Simulation summary

| crystal | symmetry | system | theory | remark | result | observed |
|---|---|---|---|---|---|---|
| BiSbSe3 | - | 2D slab, biaxial in-plane strain ε = +1.5% | GGA-PBEsol | - | hole effective mass (harmonic mean over directions) 0.900 m0; E_strain 3.353 meV/atom; mean in-plane 2D stress (positive = tensile) 1.262 N/m | - |
| BaLuPI2 | P-6m2, no. 187 | at 6 GPa | r2SCAN meta-GGA | - | hole effective mass (harmonic mean over directions) 0.254 m0 | - |
| pyrite-type platinum diantimonide | - | - | GGA-PBE | doubtful: it includes the strain energy of another functional's geometry | formation enthalpy -0.44 eV/atom | formation enthalpy -159.6 kJ/mol (powder, high-temperature direct synthesis calorimetry) |
| TiAl2SrO6 | R32, no. 155 | at 7.5 GPa | r2SCAN meta-GGA | - | hole effective mass (harmonic mean over directions) 1.293 m0 | - |
| Pb4Ge5C | R3m, no. 160 | - | PET-MAD-S 1.6 (machine-learned potential) | - | elastic stiffness c11 21.21 GPa; elastic stiffness c12 83.43 GPa; elastic stiffness c13 32.49 GPa; elastic stiffness c33 85.86 GPa; elastic stiffness c44 10.71 GPa | - |
| Ge2SbScSe5 | - | 2D slab, biaxial in-plane strain ε = -2% | HSE06 hybrid DFT | - | calculated minimum direct energy gap 0.966 eV | - |
| TiNb2N3 | P-3m1 | - | PET-OMAD-S (machine-learned potential) | without LO-TO splitting | top zone-centre optical mode 592 cm^-1 | - |
| BiSbTe3 | - | 2D slab | PBE+D4 | - | ionization energy 5.11 eV | - |
| GaAlBi2 | P-4m2 | - | PET-OMAD-S (machine-learned potential) | - | VRH shear modulus G 19.53 GPa; E_Hill 50.63 GPa; elastic stiffness c11 71.25 GPa; elastic stiffness c12 20.34 GPa; elastic stiffness c13 32.82 GPa; elastic stiffness c33 57.97 GPa | - |
| alpha-tin monoxide | P4/nmm, no. 129 | +1.6% [001] uniaxial strain | PBE+D3(BJ) | doubtful: the gap is so narrow that the bands may be crossed or inverted | calculated minimum direct energy gap 1.915 eV | unstrained SnO (P4/nmm): smallest direct gap 2.5 eV |
| TaWSe3Te | P3m1, no. 156 | - | PBE+D3(BJ) | - | formation enthalpy -0.55 eV/atom | - |
| TiHf3O8 | I-42m, no. 121 | uniaxial ε_[110] = +2.4%, ε_⊥ = 0 | GGA-PBE | doubtful | electron band mass 2.78 m0 | - |
| BiSb3Se2Te4 | - | 2D slab, -0.8% in-plane uniaxial strain perpendicular to the shortest lattice vector | r2SCAN+rVV10 | - | calculated minimum direct energy gap 1.116 eV | - |
| Ni2Ir3Ag | P3m1, no. 156 | in the RuIr3Ni2 lattice | GGA-PBEsol | doubtful: the run may have ended in a false, metastable or unconverged electronic or spin state | magnetic moment 0.01 Bohr magnetons per atom | - |
| AlIn3P3As | Pmmm, no. 47 | - | DFT-LDA | - | density of states N(E) averaged over approximately E_F ± 0.2 eV 0.513 states/eV per atom | - |
| Ga3Al2As4Bi | R3m | - | PET-OMat-S (machine-learned potential) | - | formation enthalpy -0.27 eV/atom | - |
| ZrHfGe2O8 | C2/m, no. 12 | - | MACE-MPA-0 (machine-learned potential) | - | bulk elastic modulus 195 GPa | - |
| β-cristobalite silica | Fd-3m, no. 227 | - | Vashishta (force field) | - | mean atomic volume 17.3 Å3/atom | volume 15.04 Å³/atom (diffraction) |
| CrTaN2 | Imm2, no. 44 | - | PET-OMat-S (machine-learned potential) | - | formation enthalpy -0.87 eV/atom | - |
| FeSeS | Pmn21 | -1.2% biaxial strain in the (100) plane | GGA-PBEsol | - | wavenumber of the lowest-lying optical phonon at the Brillouin zone centre (negative if imaginary) 166.9 cm^-1 | - |
| K2PtC2 | P-3m1 | - | GGA-PBE | - | calculated minimum direct energy gap 0.952 eV | - |
| Sb4STe5 | Pm, no. 6 | +1.5% [001] uniaxial strain | PBE+D3(BJ) | - | a 7.260 Å; length of lattice vector b 4.189 Å; cell length c 10.32 Å; crystal density 6.291 g/cm3; average nearest-neighbor distance ⟨d_NN⟩ 2.913 Å; minimum distance from Te to its nearest neighbors 2.976 Å | - |
| Co3PtGeSi3 | R3, no. 146 | - | GGA-PBEsol | - | density of states N(E) averaged over approximately E_F ± 0.2 eV 0.442 states/eV per atom | - |
| Ga2Bi2SeS3Te2 | - | 2D slab | GGA-PBE | doubtful | ionization energy 5.21 eV | - |
| rock-salt rubidium iodide | Fm-3m, no. 225 | - | r2SCAN meta-GGA | - | ε_s 4.8 | static permittivity 5 (NaCl type) |
| TiZrHfO6 | P3m1, no. 156 | - | r2SCAN meta-GGA | doubtful: it includes the strain energy of another functional's geometry | formation enthalpy -3.54 eV/atom | - |
| AgInO | Cmme, no. 67 | - | MACE-MPA-0 (machine-learned potential) | - | maximum zone-centre vibrational frequency of the computational cell 447.1 cm^-1 | - |
| Al4C2Si | R3m, no. 160 | - | GGA-PBE | - | N(E_F) 0.482 states/eV per atom | - |
| 4H-zinc selenide | - | - | Stillinger-Weber (force field) | - | mean atomic volume 22.8 Å3/atom | ZnSe (F-43m): volume 22.76 Å³/atom (diffraction) |
| InGaAsSb | R3m, no. 160 | - | vdW-DF-cx | - | mean atomic volume 29.3 Å3/atom | - |
| h-gallium telluride | - | - | r2SCAN+D3(BJ) | - | calculated minimum direct energy gap 0.980 eV | GaTe (P63/mmc): smallest direct gap 1.45 eV (film, optical transmission) |
| calcium titanate | P4mm, no. 99 | - | rev-vdW-DF2 | - | mean atomic volume 11.8 Å3/atom | CaTiO3 (Pnma): volume 11.17 Å³/atom (diffraction) |